orthorhombic BaCaCu2O4 in No. 38, under 2 GPa | PBE | unit-cell parameter a 3.993 Å | b lattice parameter 3.678 Å | c lattice constant 16.25 Å | mass per unit volume 5.126 g/cm^3 | average nearest-neighbor distance ⟨dNN⟩ 2.054 Å | distance from calcium to the closest atom in its first coordination shell 2.446 Å
monoclinic TiMoN2 in No. 9 | r2SCAN (remark: doubtful: it includes the strain energy of another functional's geometry) | E_form -1.14 eV atom⁻¹
AgLiTa2S6 in Cmmm, at 3 GPa | PBEsol | D(E) averaged from about 0.2 eV below to about 0.2 eV above EF 0.197 states/eV per atom
trigonal Ga2Al4PAs5 in No. 156 | PBE+D3(BJ) (remark: doubtful: it includes the strain energy of another functional's geometry) | E_form -0.41 eV atom⁻¹
orthorhombic MnCoNi2 in No. 47, +1% [100] uniaxial strain | SevenNet-0 (machine-learned potential) | V/N 11.2 A^3/atom
LiSr3IrO6 in R-3c, +1% biaxial strain in the (0001) plane | TPSS | D(E) averaged from about 0.4 eV below to about 0.4 eV above EF 0.355 states/eV per atom | spin polarisation near the Fermi level -64.03 % | largest on-site spin moment 1.106 μ_B
tetragonal CrMnP in No. 129 | PBE | mass per unit volume 6.513 g/cm^3 | average nearest-neighbor distance ⟨dNN⟩ 2.304 Å | unit-cell parameter a 3.458 Å | c lattice constant 5.881 Å | mean distance d_avg of the 9 nearest atoms from the Cr site 2.544 Å
SbFeO2F2 in C2/c | r2SCAN | net spin moment 0.00 μB/atom
monoclinic V3CrP3 in No. 12 | PBE | largest on-site spin moment 0.000 μ_B
L21 TiZr2Al | LDA (remark: not the ground state) | net spin moment 0.25 μB/atom
rhombohedral Pb3Sn2S2Se3 in No. 160 | PBEsol | E_form -0.50 eV atom⁻¹
In3Ga3As5Sb in Cm, +1.5% uniaxial strain along [010] | PBE | V/N 27.8 A^3/atom
cubic MnFeTi4O8 in No. 216, +2% equibiaxial strain in (001) | PBE | D(E) averaged from about 0.4 eV below to about 0.4 eV above EF 0.602 states/eV per atom | spin polarisation near the Fermi level -52.40 % | largest on-site spin moment 4.017 μ_B
monoclinic Ga8P3As3Sb2 in No. 6, shear strain of +1.8% between the [001] and [010] directions | PBEsol | elastic strain energy 0.783 meV per atom | σ_shear 0.604 GPa
trigonal HfSnS4 in No. 164, +1.2% equibiaxial strain in (0001) | PBE+D3(BJ) | unit-cell parameter a 3.680 Å | c lattice constant 11.51 Å | mass per unit volume 5.231 g/cm^3 | average nearest-neighbor distance ⟨dNN⟩ 2.571 Å | distance from tin to the closest atom in its first coordination shell 2.586 Å | longest Sn bond length in the first coordination shell 2.586 Å
orthorhombic CdZnSnO4 in No. 74 | PBEsol | unit-cell parameter a 6.171 Å | b lattice parameter 6.414 Å | c lattice constant 9.070 Å | mass per unit volume 6.670 g/cm^3 | average nearest-neighbor distance ⟨dNN⟩ 2.055 Å | distance from zinc to the closest atom in its first coordination shell 1.974 Å
monoclinic Zr6NbGeO16 in No. 5 | PBEsol (remark: doubtful: it includes the strain energy of another functional's geometry) | E_form -3.23 eV atom⁻¹
tetragonal lithium orthothiophosphate in No. 121, +2% [110] uniaxial strain | optB88-vdW (remark: doubtful) | reciprocal of the direction-averaged inverse hole effective mass 1.252 m_e
tetragonal ScInN2 in No. 123 | WC | conduction-band effective mass 0.10 m_e
orthorhombic Ge3Si5 in No. 38, -1.6% [010] uniaxial strain | PBEsol | V/N 20.9 A^3/atom
hexagonal Rb4PCl in No. 187 | LDA (VWN) | D(E) averaged from about 0.2 eV below to about 0.2 eV above EF 0.063 states/eV per atom
monoclinic Cd3In2SiO8 in No. 8 | LAK | V/N 13.6 A^3/atom
Pt3PdSi4 in Pm, +1% uniaxial strain along [100] | SevenNet-0 (machine-learned potential) | V/N 15.4 A^3/atom
γ′-Fe3NiN | SCAN | net spin moment 1.73 μB/atom; vs expt.: saturation moment per atom 1.43 μB (powder)